Calculations on IrAl₄ (space group C2/m) (at p = 10 GPa) with DFT (PBE) yield an average volume per atom of 14 Å³/atom.
Calculations on WSSe (space group R3m) with PBE+D3(BJ) yield an average volume per atom of 18 Å³/atom.
Calculations on Al₂O₃ (space group C2/m) (at p = 7.5 GPa) with PET-OMAD-S (machine-learned potential) yield an average volume per atom of 9 Å³/atom. As measured, Al2O3 (C2/m) at ambient pressure has a volume of 9.37 Å³/atom (diffraction).
With DFT (PBE), we obtain for rutile VO2 (space group P42/mnm) (spins ferromagnetic) an average volume per atom of 10 Å³/atom. Experiment gives VO2 (P42/mnm) a volume of 9.77 Å³/atom (diffraction).
With DFT (PBEsol), we obtain for Fe5Co3Pt2 (space group P4/mmm) (-1% biaxial strain in the (001) plane) an average volume per atom of 12 Å³/atom.
With DFT-LDA, we obtain for diamond cubic Si (space group Fd-3m) an average volume per atom of 20 Å³/atom. As measured, it has a volume of 20.02 Å³/atom (298 K, diffraction).
Calculations on CsCl-type GdCd with SevenNet-l3i5 (machine-learned potential) yield an average volume per atom of 27 Å³/atom.
With DFT (PBE), we obtain for Cs₂NiAuF₆ (space group Fm-3m) an average volume per atom of 17 Å³/atom.
With MACE-MPA-0 (machine-learned potential), we obtain for In₃P₂As (space group Imm2) an average volume per atom of 28 Å³/atom.
With EAM (force field), we obtain for B2 CoFe (space group Pm-3m) ((001) plane strained biaxially by -1%) an average volume per atom of 11 Å³/atom. As measured, unstrained CoFe (Pm-3m) has a volume of 11.66 Å³/atom (diffraction).
Calculations on TiTa₂NbO₈ (space group Cmmm) with MACE-MPA-0 (machine-learned potential) yield an average volume per atom of 12 Å³/atom.
With MACE-MPA-0 (machine-learned potential), we obtain for InAl₂BN₄ (space group Cm) an average volume per atom of 11 Å³/atom.